DFT results

| Crystal | Symmetry | Case | Theory | Calculated direct gap Eg,dir [eV] | observed |
|---|---|---|---|---|---|
| Ga3 P2 Sb1(11-20) surface | P3m1 | 7.9 Å thin film | hybrid DFT (HSE06) | 1.917 | Ga3 P2 Sb1 (alloy, F-43m): band gap = 1.7 eV (film, spectroscopic ellipsometry) |